| compound | space group | method | remark | top optical phonon [cm⁻¹] | observed |
|---|---|---|---|---|---|
| SrAsO₃ | P1, No. 1 | r2SCAN meta-GGA | without LO-TO splitting | 865 | - |
| Sr2Ca(BO3)2 | C2/m | r2SCAN meta-GGA | without LO-TO splitting | 1265 | - |
| FeZr2F11 | Ibam | r2SCAN+U | has imaginary modes; without LO-TO splitting | 689 | - |
| Ba2MnTiS6 | R-3m | r2SCAN meta-GGA | has imaginary modes; without LO-TO splitting | 378 | - |
| SrPbCdO₂Br₂ | Cm, No. 8 | r2SCAN meta-GGA | without LO-TO splitting | 512 | - |
| Er₂Ru₂O₇ | Fd3̄m, No. 227 | PBEsol+U | without LO-TO splitting | 725 | - |
| Ag2TeS3 | Cmc21 | r2SCAN+rVV10 | has imaginary modes; without LO-TO splitting | 347 | - |
| nowackiite (Cu₆Zn₃As₄S₁₂) | - | r2SCAN meta-GGA | without LO-TO splitting | 381 | - |
| K₃Au₃Sb₂ | R3̄m, No. 166 | r2SCAN+rVV10 | without LO-TO splitting | 191 | - |
| SrAu2GeSe2S2 | C2 | r2SCAN+rVV10 | without LO-TO splitting | 361 | - |
| AuSbF₆ | Fm3̄m, No. 225 | r2SCAN meta-GGA | has imaginary modes; without LO-TO splitting | 609 | - |
| MoTe2O7 | P21/c | r2SCAN meta-GGA | without LO-TO splitting | 943 | - |
| Lu(SeO₃)F | P2₁/m, No. 11 | r2SCAN meta-GGA | without LO-TO splitting | 870 | - |
| ordered Sr₀.₂Ca₀.₈S | C2/m, No. 12 | r2SCAN meta-GGA | without LO-TO splitting | 282 | - |
| SeS | Fddd, No. 70 | r2SCAN+rVV10 | has imaginary modes; without LO-TO splitting | 395 | - |
| TlSO₃Cl | R3̄m, No. 166 | r2SCAN meta-GGA | has imaginary modes; without LO-TO splitting | 1278 | - |
| RbOH·H2O | Cmc21 | r2SCAN meta-GGA | without LO-TO splitting | 3705 | - |
| stannite Cu₂CdGeS₄ | - | r2SCAN meta-GGA | without LO-TO splitting | 375 | Cu2CdGeS4 (Pmn21): highest zone-centre phonon = 388 cm⁻¹ (powder, 295 K, micro-Raman) |
| Ba₄Y₂Cu₅PdO₁₄ | Fmmm, No. 69 | r2SCAN meta-GGA | has imaginary modes; without LO-TO splitting | 591 | - |
| K2NaAlF6 | Fm-3m | r2SCAN meta-GGA | without LO-TO splitting | 590 | highest zone-centre phonon = 590 cm⁻¹ (infrared band) |
| Ba₂Fe₂OSe₂F₂ | I4/mmm, No. 139 | r2SCAN meta-GGA | without LO-TO splitting | 337 | - |
| SrGe₆N₈ | Imm2, No. 44 | r2SCAN meta-GGA | without LO-TO splitting | 901 | - |
| Y₃ONSe₂ | C2/m, No. 12 | r2SCAN meta-GGA | without LO-TO splitting | 613 | - |
| TiTe3O8 | Ia-3 | r2SCAN meta-GGA | without LO-TO splitting | 862 | - |